We ran CHGNet 0.3.0+D3(BJ) (machine-learned potential) on CuGaI4 [I-4] (at 1 GPa) (remark: without LO-TO splitting) and found that its maximum zone-center phonon frequency (no LO-TO splitting) is 166 cm^-1.
We ran HSE03 on Ni2Cd3 [P-3m1, no. 164] (remark: without LO-TO splitting) and found that its maximum zone-center phonon frequency (no LO-TO splitting) is 202 cm^-1.
When MgAl2HfO6 [R3, no. 146] is calculated with DFT (r2SCAN) (remark: without LO-TO splitting), the maximum zone-center phonon frequency (no LO-TO splitting) is 720 cm^-1.
We ran DFT (PBEsol) on LuSi2NbO8 [I-4m2, no. 119] (remark: without LO-TO splitting) and found that its maximum zone-center phonon frequency (no LO-TO splitting) is 1046 cm^-1.
We ran DFT (r2SCAN) on potassium hexafluoroiodate [R-3, no. 148] (remark: without LO-TO splitting) and found that its maximum zone-center phonon frequency (no LO-TO splitting) is 568 cm^-1.
In the lab, CuO (monoclinic tenorite, C2/c) shows a highest zone-centre phonon of 633.5 cm⁻¹ (powder, in situ Raman). We ran DFT (r2SCAN) on cupric oxide [P42/mmc, no. 131] (remark: without LO-TO splitting) and found that its maximum zone-center phonon frequency (no LO-TO splitting) is 536 cm^-1.
When In5Ga2P5As2 [R3m, no. 160] (under 2 GPa) is calculated with PET-OMat-S (machine-learned potential) (remark: without LO-TO splitting), the maximum zone-center phonon frequency (no LO-TO splitting) is 356 cm^-1.
We ran PET-OMat-S (machine-learned potential) on BaLa [P-3m1, no. 164] (remark: without LO-TO splitting) and found that its maximum zone-center phonon frequency (no LO-TO splitting) is 101 cm^-1.
When NaAlAsH [P63mc] is calculated with hybrid DFT (HSE06) (remark: without LO-TO splitting), the maximum zone-center phonon frequency (no LO-TO splitting) is 1668 cm^-1.
We ran SOGGA11 on V2CSn MAX phase [P63/mmc, no. 194] (remark: without LO-TO splitting) and found that its maximum zone-center phonon frequency (no LO-TO splitting) is 633 cm^-1.
We ran optPBE-vdW on LiThNS [R-3m, no. 166] (remark: without LO-TO splitting) and found that its maximum zone-center phonon frequency (no LO-TO splitting) is 550 cm^-1.
We ran DFT (r2SCAN) on LaYO3 [P-3m1] (+2% uniaxial strain along [0001]) (remark: without LO-TO splitting) and found that its maximum zone-center phonon frequency (no LO-TO splitting) is 538 cm^-1.
When cubic antiperovskite Ca3GeO (under 8 GPa) is calculated with SOGGA11 (remark: without LO-TO splitting), the maximum zone-center phonon frequency (no LO-TO splitting) is 384 cm^-1.
When HfTiMnRu [P4mm, no. 99] is calculated with DFT (r2SCAN) (remark: without LO-TO splitting), the maximum zone-center phonon frequency (no LO-TO splitting) is 262 cm^-1.
When InGeGaTe3 [P3m1] is calculated with SevenNet-0 (machine-learned potential) (remark: without LO-TO splitting), the maximum zone-center phonon frequency (no LO-TO splitting) is 143 cm^-1.
When Mo3W [Fm-3m, no. 225] is calculated with DFT (r2SCAN) (remark: without LO-TO splitting), the maximum zone-center phonon frequency (no LO-TO splitting) is 231 cm^-1.
When GaSF [R3m, no. 160] (under 8 GPa) is calculated with BEEF-vdW (remark: without LO-TO splitting), the maximum zone-center phonon frequency (no LO-TO splitting) is 614 cm^-1.
In the lab, unstrained SiP (Cmc21) shows a highest zone-centre phonon of 554 cm⁻¹ (polarised Raman). When silicon phosphide [P-3m1, no. 164] ((0001) plane strained biaxially by +1%) is calculated with r2SCAN+D3(BJ) (remark: without LO-TO splitting), the maximum zone-center phonon frequency (no LO-TO splitting) is 556 cm^-1.
When Pt5Au [P4/mmm, no. 123] is calculated with DFT (PBEsol) (remark: without LO-TO splitting), the maximum zone-center phonon frequency (no LO-TO splitting) is 191 cm^-1.
When Cu2ZrP2 [P-3m1] (+4.5% uniaxial strain along [0001], other dimensions held) is calculated with DFT (PBEsol) (remark: without LO-TO splitting), the maximum zone-center phonon frequency (no LO-TO splitting) is 326 cm^-1.
As measured, Cu3N (cubic anti-ReO3, Pm-3m) has a highest zone-centre phonon of 629.1 cm⁻¹ (film, FTIR reflectivity and transmissivity). We ran PET-OMat-S (machine-learned potential) on Cu3N [Pm-3m] (+0.75% biaxial strain in the (001) plane) (remark: without LO-TO splitting) and found that its maximum zone-center phonon frequency (no LO-TO splitting) is 654 cm^-1.
When Rb2VMnF6 [Fm-3m, no. 225] is calculated with PBEsol+U (remark: without LO-TO splitting), the maximum zone-center phonon frequency (no LO-TO splitting) is 497 cm^-1.
When RbLiWO4 [I-4, no. 82] (uniaxial strain ε = -2.4% along [001]) is calculated with PET-OMAD-S (machine-learned potential) (remark: without LO-TO splitting), the maximum zone-center phonon frequency (no LO-TO splitting) is 938 cm^-1.
We ran WC on CoS [F-43m] (remark: without LO-TO splitting) and found that its maximum zone-center phonon frequency (no LO-TO splitting) is 420 cm^-1.
When Ni5Al [Cmmm, no. 65] is calculated with EAM (force field) (remark: without LO-TO splitting), the maximum zone-center phonon frequency (no LO-TO splitting) is 368 cm^-1.
We ran DFT (PBEsol) on Na2PbSnCl6 [R3, no. 146] (uniaxial strain ε = -1% along [0001]) (remark: without LO-TO splitting) and found that its maximum zone-center phonon frequency (no LO-TO splitting) is 227 cm^-1.
We ran EAM (force field) on Ti2TaAl3 [P2/m, no. 10] (remark: doubtful: it relaxed to a cell whose proportions differ from the given one's by over 8%; without LO-TO splitting) and found that its maximum zone-center phonon frequency (no LO-TO splitting) is 269 cm^-1.
When W2Mo3 [R-3m, no. 166] is calculated with DFT (PBEsol) (remark: without LO-TO splitting), the maximum zone-center phonon frequency (no LO-TO splitting) is 252 cm^-1.
When ZnZrNi2 [P4/mmm] (on the lattice of MgZrNi2) is calculated with DFT (LDA) (remark: without LO-TO splitting), the maximum zone-center phonon frequency (no LO-TO splitting) is 177 cm^-1.
When WRh [Pmma, no. 51] is calculated with PET-OMat-S (machine-learned potential) (remark: without LO-TO splitting), the maximum zone-center phonon frequency (no LO-TO splitting) is 209 cm^-1.
When K2CoO2F [P-3m1, no. 164] is calculated with hybrid DFT (HSE06) (remark: without LO-TO splitting), the maximum zone-center phonon frequency (no LO-TO splitting) is 592 cm^-1.
When AuSn2Sb [R-3m, no. 166] ((0001) plane strained biaxially by +3%) is calculated with PET-OMAD-S (machine-learned potential) (remark: without LO-TO splitting), the maximum zone-center phonon frequency (no LO-TO splitting) is 115 cm^-1.